Computed values

| compound | space group | case | functional | remark | calculated VBM–CBM gap [eV] | experiment |
|---|---|---|---|---|---|---|
| Ni$_2$InSn$_3$ | P$\bar{4}$m2, tetragonal | - | HSE06 | - | 0.00 | - |
| 4H-SiC | - | initial structure: P63mc, variant 2 | r²SCAN | - | 2.60 | band gap = 3.26 eV (4H, indirect) |
| W$_2$B | I4/mcm, tetragonal | -2.25% [001] uniaxial strain, lateral dimensions fixed | HSE06 | - | 0.00 | unstrained W2B (I4/mcm): band gap = 0 eV (a metal, no gap) |
| C$_2$H$_6$Hg | P2$_1$/c, monoclinic | - | HSE06+D3 | - | 5.23 | - |
| Nb$_2$V$_2$Cr$_6$CoNi | P2/m, monoclinic | - | HSE06 | - | 0.00 | - |
| TiNi$_2$Al | Fm$\bar{3}$m, cubic | - | GAM | - | 0.00 | band gap = 0 eV (Heusler, a metal, no gap) |
| Tl4SeS | R-3m | - | optB88-vdW | - | 0.00 | - |
| ordered PtS$_{1.6}$Se$_{0.4}$ | P$\bar{3}$m1, trigonal | - | HSE06+D3 | - | 1.15 | - |
| monoclinic Cu$_2$SiS$_3$ | - | +3% equibiaxial strain in (001), other strain components zero | HSE12 | - | 2.77 | unstrained Cu2SiS3 (Cc): band gap = 2.56 eV (powder) |
| In$_2$AlP$_2$As | P3m1, trigonal | - | LAK | - | 1.54 | - |
| Ni5AgSe | P4/mmm | on the lattice of Pd5AgSe | PBEsol | - | 0.00 | - |
| La2PdCuSb2O2 | P-4m2 | - | BLYP | - | 0.00 | - |
| Cu4TeSeS6 | P1, no. 1 | - | HSE06 | - | 1.52 | - |
| Pb$_4$AtI$_7$ | Cm, monoclinic | - | rVV10 | - | 1.89 | - |
| Zr$_2$Ni$_4$GaSb | P$\bar{3}$m1, trigonal | +1% uniaxial deformation along [1$\bar{1}$00] | r²SCAN | - | 0.00 | - |
| SnPb$_2$TeO$_4$Br$_2$ | Amm2, orthorhombic | biaxially strained by -2.4% in the (100) plane | PBEsol | - | 1.10 | - |
| CaMoO$_3$ | I4/mcm, tetragonal | using the SrMoO$_3$ cell parameters | PBEsol | - | 0.00 | - |
| Na$_2$AgBiS$_4$ | I$\bar{4}$, tetragonal | - | B1WC | - | 1.61 | - |
| C8H10 | Pbca | -4.5% biaxial strain in the (100) plane, other dimensions held | HSEsol | - | 6.75 | - |
| Sr$_4$CuAuAs$_2$ | P4/mmm, tetragonal | ordered P4/mmm structure with 100% unlike-atom pairs | PBEsol | doubtful: the gap is so narrow that the bands may be crossed or inverted | 0.09 | - |
| Na$_2$TlInI$_4$ | Imma, orthorhombic | - | LDA | - | 2.41 | - |
| NaTaO$_3$ | Pnma, orthorhombic | at 3 GPa | HSE06 | - | 3.89 | NaTaO3 (orthorhombic, Pnma) at ambient pressure: band gap = 4.1 eV (direct) |
| HfZrMoTiO8 | P222 | - | sX-LDA | - | 2.14 | - |
| C17H22B10 | P-1 | - | HSE06+D3(BJ) | doubtful: the cell isn't fully relaxed | 2.73 | - |